Sc3Bi2Te [P-3m1] was studied in PET-OMAD-S (machine-learned potential), where its shear modulus (Hill average) equals 38.35 GPa, its Young's modulus (Hill average) equals 95.98 GPa, its elastic constant C11 equals 113.0 GPa, its elastic constant C12 equals 32.13 GPa, its elastic constant C13 equals 48.07 GPa and its elastic constant C33 equals 96.27 GPa.
Within WC, orthorhombic FeSrO2 [Cmcm, orthorhombic] is found to have a density of states within about 0.4 eV of the Fermi level of 0.600 states/eV per atom, a spin polarisation near the Fermi level of -56.74 % and a largest spin moment on one atom of 3.048 μB. Experiment gives FeSrO2 (P4/mmm) an ordered moment of 3.6 μB (for Fe, at 10 K, by neutron diffraction, on a powder).
Within DFT (LDA), orthorhombic ordered AlSb0.5As0.5 [Cmmm, orthorhombic] (1/1 superlattice) is found to have a hole mass (harmonic mean over directions) of 0.338 m_e and a median energy of the optical transitions of 3.729 eV.
SrYO2Br [I4mm] was studied in DFT-PBEsol, where its volume equals 20.5 Å³ per atom.
Within DFT (r2SCAN), TiIrRh [P2/m] (1 + 1 superlattice) is found to have a mean distance from Ir to its 12 nearest neighbours of 2.729 Å and a mean distance from Rh to its 12 nearest neighbours of 2.731 Å.
hexagonal AuCeSi [P63mc, hexagonal] was studied in TM, where its net magnetic moment equals 0.34 μB per atom.
Within DFT (r2SCAN), tetragonal Sn4Au4LaSr [P4/nmm, tetragonal] (2/2 superlattice) is found to have a calculated band gap of 0.00 eV.
trigonal Ni3PtCo2 [P3m1, trigonal] was studied in DFT (r2SCAN), where its calculated band gap equals 0.00 eV.